Simulation summary

Calculations on the titanium zirconium niobium oxide TiZr2NbO8 (Pmmm, no. 47) with rSCAN (remark: doubtful) yield a density of states within about 0.4 eV of the Fermi energy of 0.249 states/eV per atom and an electron spin polarization in an energy window around EF of 40.90 %. Calculations on CdMnSSe (R3m, no. 160) with GGA-PBEsol yield a density of states within about 0.4 eV of the Fermi energy of 0.181 states/eV per atom and a maximum site-projected spin moment of 4.131 μB. With PW91, we obtain for the zirconium scandium nitride ZrScN2 (P4/mmm, no. 123) a density of states within about 0.4 eV of the Fermi energy of 0.221 states/eV per atom. Calculations on FeO (iron(II) oxide) (P42/mmc, no. 131) with LDA (remark: not the ground state) yield a density of states within about 0.4 eV of the Fermi energy of 1.115 states/eV per atom, an electron spin polarization in an energy window around EF of -58.15 % and a maximum site-projected spin moment of 2.323 μB. As measured, FeO (Fm-3m) has an ordered moment of 4.03 μB (for Fe, for the composition Fe₀.₉₉O, at 8 K, by neutron diffraction, on a powder). With r2SCAN+SOC, we obtain for the titanium tantalum silicide TiTaSi4 (C2, no. 5) a density of states within about 0.4 eV of the Fermi energy of 0.377 states/eV per atom. With GGA-PBE, we obtain for IrCo2 intermetallic (Immm, no. 71) (under +4.5% of biaxial strain in the (010) plane) a density of states within about 0.4 eV of the Fermi energy of 1.555 states/eV per atom and a maximum site-projected spin moment of 1.465 μB. Calculations on a neutral sulfur vacancy defect in NbSSe (P-6m2, no. 187) (24-atom cell) with PBE+D3(BJ) (remark: doubtful) yield a density of states within about 0.4 eV of the Fermi energy of 0.590 states/eV per atom. With GGA-PBEsol, we obtain for a neutral zirconium-on-mercury antisite defect in Zr4CuHg intermetallic (P4/mmm, no. 123) (24-atom cell) a density of states within about 0.4 eV of the Fermi energy of 0.927 states/eV per atom. Calculations on a neutral fluorine interstitial defect in tantalum tungsten sulfide TaWS4 (P-6m2, no. 187) (24-atom cell) with PBE+D3(BJ) (remark: doubtful) yield a density of states within about 0.4 eV of the Fermi energy of 0.155 states/eV per atom. With LDA, we obtain for TiZnGa2 intermetallic (P4/mmm, no. 123) a density of states within about 0.4 eV of the Fermi energy of 0.342 states/eV per atom. With LDA, we obtain for a neutral indium vacancy defect in YAg4In intermetallic (F-43m, no. 216) (24-atom cell) (remark: doubtful) a density of states within about 0.4 eV of the Fermi energy of 0.388 states/eV per atom. With GGA-PBE, we obtain for N substituting for O in InCu3O2 (R-3m) (1 in 8) a density of states within about 0.4 eV of the Fermi energy of 0.172 states/eV per atom. Calculations on gallium on the tin site in B1 tin carbide (1 in 16) with GGA-PBE (remark: doubtful) yield a density of states within about 0.4 eV of the Fermi energy of 0.393 states/eV per atom. Calculations on gallium on the iron site in FePtPdNi intermetallic (Pmmm, no. 47) (25% Ga) with GGA-PBE yield a density of states within about 0.4 eV of the Fermi energy of 0.790 states/eV per atom, an electron spin polarization in an energy window around EF of -44.54 %, a net spin magnetization integrated over the cell of 14.49 μB and a maximum site-projected spin moment of 3.116 μB. Calculations on a neutral nitrogen vacancy defect (next to 3 Cr) in hafnium niobium chromium nitride HfNbCrN3 (P3m1, no. 156) (24-atom cell) with r²SCAN (remark: doubtful: the cells may differ in a second way, such as a distortion that only some of them made, so their differences needn't come from the stated change) yield a density of states within about 0.4 eV of the Fermi energy of 0.330 states/eV per atom, an electron spin polarization in an energy window around EF of -5.98 %, a net spin magnetization integrated over the cell of 8.703 μB and a maximum site-projected spin moment of 2.241 μB. With BLYP, we obtain for Cu3Sn (P63/mmc) a density of states within about 0.4 eV of the Fermi energy of 0.274 states/eV per atom. Calculations on a neutral niobium vacancy defect (next to 1 C and 5 N) in Nb4CN3 (Cm, no. 8) (24-atom cell) with SCAN yield a density of states within about 0.4 eV of the Fermi energy of 0.331 states/eV per atom. Calculations on a neutral gallium vacancy defect in A15 Mo3Ga (32-atom cell) with GGA-PBE yield a density of states within about 0.4 eV of the Fermi energy of 0.492 states/eV per atom. With r²SCAN, we obtain for NiRh3Cu2Al2 intermetallic (Fmm2, no. 42) a density of states within about 0.4 eV of the Fermi energy of 0.768 states/eV per atom. Calculations on W3Au intermetallic (Fm-3m, no. 225) with RPBE yield a density of states within about 0.4 eV of the Fermi energy of 1.037 states/eV per atom. Calculations on nitrogen on the oxygen site (next to 2 W) in potassium zirconium tungsten oxide K2ZrWO6 (P4/mmm, no. 123) (16.7% N) with GGA-PBE (remark: doubtful) yield a density of states within about 0.4 eV of the Fermi energy of 0.375 states/eV per atom. Calculations on boron on the oxygen site (4-fold site) in KNb4O5F (P4/mmm, no. 123) (20% B) with LAK yield a density of states within about 0.4 eV of the Fermi energy of 0.365 states/eV per atom. Calculations on NiFe (C2/m) with GGA-PBE yield a density of states within about 0.4 eV of the Fermi energy of 1.052 states/eV per atom, an electron spin polarization in an energy window around EF of -51.98 % and a maximum site-projected spin moment of 2.565 μB. Measurements on Fe0.5Ni0.5 (alloy, Fm-3m) find an ordered moment of 2.54 μB (single crystal, for Fe, 300 K, disordered, neutron scattering). Calculations on bismuth on the tellurium site (site 3 of 8) in zirconium molybdenum telluride ZrMo3Te8 (Pm, no. 6) (1 in 16) with r2SCAN+D3(BJ) yield a density of states within about 0.4 eV of the Fermi energy of 0.470 states/eV per atom. Calculations on boron on the cobalt site in B2 CoFe (Pm-3m, no. 221) (1 in 16) with GGA-PBEsol (remark: doubtful) yield a density of states within about 0.4 eV of the Fermi energy of 0.753 states/eV per atom. Calculations on TaMoS2Se2 (P-6m2, no. 187) with rVV10 (remark: doubtful) yield a density of states within about 0.4 eV of the Fermi energy of 0.392 states/eV per atom. Calculations on cobalt on the titanium site in Ti3Fe5 intermetallic (Im-3m, no. 229) (16.7% Co) with GGA-PBEsol yield a density of states within about 0.4 eV of the Fermi energy of 0.689 states/eV per atom, an electron spin polarization in an energy window around EF of -13.07 %, a net spin magnetization integrated over the cell of 15.31 μB and a maximum site-projected spin moment of 2.434 μB. With r2SCAN+SOC, we obtain for Hf3ZrNb4N8 (P-6m2) a density of states within about 0.4 eV of the Fermi energy of 0.356 states/eV per atom. Calculations on As substituting for Si in Ba3Al3SiGe2 (R32) (1 in 4) with r²SCAN yield a density of states within about 0.4 eV of the Fermi energy of 0.457 states/eV per atom. Calculations on a neutral Ca vacancy in CaZn2Sb2 (P-3m1) (30-atom cell) with AM05 yield a density of states within about 0.4 eV of the Fermi energy of 0.195 states/eV per atom. With r²SCAN, we obtain for a neutral thorium vacancy defect in rhombohedral Th2Co17 (38-atom cell) a density of states within about 0.4 eV of the Fermi energy of 0.922 states/eV per atom, an electron spin polarization in an energy window around EF of -66.98 %, a net spin magnetization integrated over the cell of 56.82 μB and a maximum site-projected spin moment of 2.034 μB. With optB88-vdW, we obtain for rutile ruthenium(IV) oxide a density of states within about 0.4 eV of the Fermi energy of 0.620 states/eV per atom.